First-principles data

HSE06 gives monoclinic O$_{9}$Pb$_{3}$TiZr$_{2}$ in Cm a calculated band gap of 3.9 eV. HSE06 predicts that tetragonal GaPt$_{2}$SbTi$_{2}$ in I$\bar{4}$2d has a calculated band gap of 1.4 eV. HSE06 gives hexagonal CLi$_{2}$O$_{3}$ in P6$_{3}$/mcm a calculated band gap of 5.8 eV. As measured, CLi2O3 (C2/c) has an optical gap of 7.5 eV (roughly, between 7.1 and 7.6 eV by the onset's assumed shape, at 295 K, by reflection electron energy loss spectroscopy). HSE06 gives monoclinic In$_{5}$KS$_{8}$ in C2/m a calculated band gap of 2.3 eV. r2SCAN predicts that hilgardite-type B$_{5}$Ba$_{2}$ClO$_{9}$ has a calculated band gap of 5.9 eV. As measured, it has an optical gap of 6.56 eV (powder, 300 K, UV-vis-NIR diffuse reflectance). HSE06 gives tetragonal Br$_{10}$Cd$_{3}$Rb$_{4}$ in I4/mmm a calculated band gap of 2.4 eV. HSE06 predicts that triclinic AuCuF$_{5}$ in P$\bar{1}$ has a calculated band gap of 3.2 eV. r2SCAN+rVV10 gives tetragonal AsBi$_{2}$Sc$_{2}$Sr$_{2}$ in I4/mmm a calculated band gap of 0.0 eV.